Computed values

| Crystal | Space group | Functional | Volume [Å³ per atom] | experiment |
|---|---|---|---|---|
| BiNiO3 | P-1 | r2SCAN+U+rVV10 | 11.6 | - |
| Pb$_7$ZnSn$_{24}$Te$_{32}$ | R3m | HSEsol | 31.7 | - |
| orthorhombic ZnSiN$_2$ | - | HSE06+D3 | 10.1 | - |
| GdTaO$_4$ | P2/c | HSE | 12.7 | volume 12.61 Å³/atom (diffraction) |
| rock-salt RbBr | - | r2SCAN+rVV10 | 40.1 | volume 40.65 Å³/atom (diffraction) |
| Sr$_{24}$Sn$_3$SiO$_{32}$ | Pm$\bar{3}$m | r2SCANh | 17.0 | - |
| YPO$_4$ | P2$_1$/c | r²SCAN | 11.3 | YPO4 (I41/amd): volume 11.90 Å³/atom (diffraction) |
| Rb4YBi(IO3)10 | C2 | r2SCANh | 17.1 | - |